Calculations on GeHfO3 (space group P21/m) with MS2 (remark: doubtful: it includes the strain energy of another functional's geometry) yield an energy of formation of -2.66 eV per atom.
With DFT-PBEsol, we obtain for Sc4PAsBi2 (space group #10) an energy of formation of -1.09 eV per atom.
With hybrid DFT (HSE06), we obtain for RbCsPb2As2 (space group C2/m) an energy of formation of -0.34 eV per atom.
Calculations on Mg2YAu2 (space group #139) with hybrid DFT (HSE06) yield an energy of formation of -0.64 eV per atom.
Calculations on Ti4C2SbP (space group #187) with SCAN yield an energy of formation of -0.98 eV per atom.
With BLYP, we obtain for SrRuIrSe6 (space group #149) (remark: doubtful: it relaxed to a cell whose proportions differ from the given one's by over 8%) an energy of formation of -0.50 eV per atom.
With DFT-PBEsol, we obtain for PbSeS (space group #31) an energy of formation of -0.25 eV per atom.
Calculations on CuInS2 (space group #156) with DFT (LDA) yield an energy of formation of -0.52 eV per atom. Experimentally, CuInS2 (I-42d) has a formation enthalpy of -221.7 kJ/mol.
Calculations on FeGa (space group #221) with DFT-PBEsol yield an energy of formation of -0.09 eV per atom.
With PBEsol+D3(BJ), we obtain for Ag2HgSiSeTe3 (space group Cm) an energy of formation of -0.03 eV per atom.
Calculations on Ag2NaInBr4 (space group #10) with SevenNet-l3i5 (machine-learned potential) (remark: doubtful: it relaxed to a cell whose proportions differ from the given one's by over 8%) yield an energy of formation of -0.77 eV per atom.
With r2SCAN+D3(BJ), we obtain for AgAuS2 (space group #12) an energy of formation of -0.17 eV per atom.
Calculations on Fr2MoAuI6 (space group Fm-3m) with hybrid DFT (HSE06) yield an energy of formation of -0.85 eV per atom.
Calculations on K2LiScBr6 (space group I4/m) with DFT (LDA) (remark: doubtful: it includes the strain energy of another functional's geometry) yield an energy of formation of -1.99 eV per atom.
With DFT (r2SCAN), we obtain for Au3SnBiSb (space group #63) an energy of formation of -0.02 eV per atom.
Calculations on Ag3SeF (space group #146) with DFT-PBEsol yield an energy of formation of -0.38 eV per atom.
With r2SCAN+SOC, we obtain for hexagonal antiperovskite Ba3NSb (space group P63/mmc) an energy of formation of -1.09 eV per atom.
Calculations on BaAg2SiSe4 (space group #121) with DFT (r2SCAN) yield an energy of formation of -0.93 eV per atom.
With vdW-DF3-opt1, we obtain for Hf2CAl (space group R3m) an energy of formation of -0.73 eV per atom.
Calculations on InRhTe2 (space group #166) with MS1 yield an energy of formation of -0.26 eV per atom.
With DFT (r2SCAN), we obtain for SrS2 (space group #71) an energy of formation of -1.58 eV per atom.
Calculations on AgSn2Sb3 (space group #9) with DFT-PBEsol yield an energy of formation of 0.08 eV per atom.
Calculations on Nb4WC2N3 (space group #187) with hybrid DFT (HSE06) yield an energy of formation of -0.87 eV per atom.
With DFT-PBEsol, we obtain for MgLa2Y (space group #99) an energy of formation of -0.04 eV per atom.
Calculations on Zr4CN2 (space group #139) with PET-OMat-S (machine-learned potential) yield an energy of formation of -1.35 eV per atom.
With PET-OMAD-S (machine-learned potential), we obtain for Hf2ZrAlC4 (space group #47) an energy of formation of -0.53 eV per atom.
Calculations on AgZnPO4 (space group #82) with DFT (r2SCAN) yield an energy of formation of -1.77 eV per atom.
With PBEsol+D3, we obtain for AgBa2TlI6 (space group #146) (remark: doubtful: it includes the strain energy of another functional's geometry) an energy of formation of -1.57 eV per atom.
Calculations on Zn5SSe3Te (space group #160) with SevenNet-l3i5 (machine-learned potential) yield an energy of formation of -0.66 eV per atom.
With DFT (LDA), we obtain for SrAg2S2 (space group #164) an energy of formation of -1.06 eV per atom.
With BEEF-vdW, we obtain for MoVS2Se2 (space group #187) (remark: doubtful: it relaxed to a cell whose proportions differ from the given one's by over 8%) an energy of formation of -0.76 eV per atom.
Calculations on ZrCuPdAl (space group #216) with DFT (r2SCAN) yield an energy of formation of -0.63 eV per atom.